DFT results

MoO$_6$W (space group Pnma); r2SCAN+U; volume per atom 14.1 Å³ per atom
Ga$_2$S$_2$Se$_2$Zr (space group R3m); the study of doping limits (r2SCAN+rVV10, against HSE06's band edges); n-type doping limit below the CBM -1.13 eV
Ni$_2$Tb$_2$Zn (space group Immm); r2SCAN meta-GGA; volume per atom 18.1 Å³ per atom
Ta2O5 (space group I4/mmm), no spin; HSE06 hybrid DFT; theoretical energy gap 2.75 eV; vs measured: Ta2O5 (phase not stated): band gap = 3.9 eV
(10$\bar{1}$1)-oriented CaCrO$_6$Te surface (space group P$\bar{3}$1c); r2SCAN meta-GGA (remark: may be polar); surface formation energy 1.01 J/m^2
(010)-oriented zirconium pyroarsenate surface (space group P$\bar{1}$); r2SCAN meta-GGA; ionisation energy 8.42 eV
PS$_4$Zr$_3$ (space group C2/m); r2SCAN meta-GGA; ρ$_{calc}$ 3.97 g cm⁻³; signed distance to the hull of all other phases (positive above) 54 meV atom⁻¹; cohesive energy (E$_{coh}$) 5.71 eV per atom; electronic density of states at the Fermi level N(E$_F$) 0.24 per eV per atom
C$_8$CaTa$_8$ (space group Cmmm); r2SCAN meta-GGA; ρ$_{calc}$ 11.21 g cm⁻³; signed distance to the hull of all other phases (positive above) 145 meV atom⁻¹; cohesive energy (E$_{coh}$) 7.96 eV per atom; electronic density of states at the Fermi level N(E$_F$) 0.32 per eV per atom
(113)-oriented Pt$_6$ScZn surface (space group P4/mmm); r2SCAN meta-GGA; E$_{vac}$ − E$_F$ 4.88 eV
(110)-oriented Cu$_2$MgO$_4$Zr surface (space group Pbcm); r2SCAN meta-GGA; surface formation energy 0.83 J/m^2
(0001)-oriented DySe$_2$Tl surface (space group R$\bar{3}$m); HSE06, as a correction to r2SCAN+rVV10 (remark: 4f levels left out); ionization potential from the HSE06 hybrid functional 3.72 eV; hybrid-functional (HSE06) electron affinity at the most stable facet 2.18 eV
Ba$_2$H$_4$Pd (space group Pnma); DD-RSH-CAM with spin-orbit coupling; theoretical lowest direct band-to-band transition energy minus band gap in DD-RSH-CAM 0.47 eV
GeHfRu$_2$ (space group Fm$\bar{3}$m); HSE06 hybrid DFT; theoretical minimum vertical gap between the valence and conduction bands 0.59 eV; theoretical electronic band gap E$_g$ with SOC included 0.49 eV; ρ$_{calc}$ 12.63 g cm⁻³; signed distance to the hull of all other phases (positive above) -159 meV atom⁻¹
O$_3$Rb$_2$Sn$_2$ (space group R$\bar{3}$m); r2SCAN+rVV10; ΔE$_f$ -1.62 eV per atom
(01$\bar{1}$1)-oriented wurtsalt N$_2$ZnZr surface; r2SCAN meta-GGA (remark: may be polar); surface formation energy 1.62 J/m^2
LaRu$_2$Si$_2$ (space group I4/mmm); r2SCAN meta-GGA; elastic shear modulus 80 GPa; Young's modulus of elasticity 197 GPa
CuPt$_2$Se$_6$ (space group P$\bar{3}$1m), neutral selenium vacancy (V$_{\mathrm{Se}}$); r2SCAN+D4; change in net magnetic moment per vacancy 0.00 μ_B
MgO$_4$Zn$_3$ (space group Pmn2$_1$), carriers: holes; HSE06 with spin-orbit coupling where it matters, at 300 K; hole density-of-states effective mass (HSE06) 3.55 m_e
Y2Te3 (space group R-3m); r2SCAN+rVV10; ρ$_{calc}$ 5.39 g cm⁻³; signed distance to the hull of all other phases (positive above) 74 meV atom⁻¹; cohesive energy (E$_{coh}$) 4.85 eV per atom
(001)-oriented Fe$_5$Zn surface (space group P4/mmm); r2SCAN meta-GGA; surface formation energy 1.76 J/m^2
AlMnN$_2$ (space group I$\bar{4}$2d); r2SCAN meta-GGA (remark: the magnetic order is undecided); largest site-resolved magnetic moment 3.08 μ_B; J$_s$ 0.00 T
K3Sc7Zr3S15 (space group Cm); DFT (PBEsol); elastic shear modulus 25 GPa; Young's modulus of elasticity 64 GPa
O$_{13}$Sn$_3$Ta$_2$Zn$_2$ (space group P$\bar{1}$); r2SCAN meta-GGA; volume per atom 11.8 Å³ per atom
O$_4$ReSr (space group I4$_1$/a); r2SCAN meta-GGA; elastic shear modulus 34 GPa; Young's modulus of elasticity 88 GPa
CaLa$_2$O$_2$ (space group I4/mmm); r2SCAN meta-GGA; bulk modulus K 29 GPa
massicot (lead(II) oxide); HSE06+D3; ΔE$_f$ -1.04 eV per atom; vs measured: formation enthalpy = -217.3 kJ/mol (at 298 K)
(112)-oriented La$_2$Pd$_5$Si$_2$ surface (space group P4/mmm); r2SCAN meta-GGA; surface formation energy 1.24 J/m^2
Hg8Cd15SnSe8S16 (space group P1), (100) surface; r2SCAN+rVV10; surface formation energy 0.31 J/m^2
calcium borophosphate (space group P3$_1$21); r2SCAN meta-GGA; theoretical energy gap 6.22 eV
U2V2O9(SeO4)2 (space group P-1); r2SCAN+rVV10; volume per atom 14.9 Å³ per atom
Ni(C$_4$H$_6$N$_8$)(N$_3$)$_2$ (space group P$\bar{1}$); HSE06 hybrid DFT; theoretical minimum vertical gap between the valence and conduction bands 4.41 eV
vanadium pentafluoride (space group R3c); r2SCAN+rVV10; theoretical energy gap 3.35 eV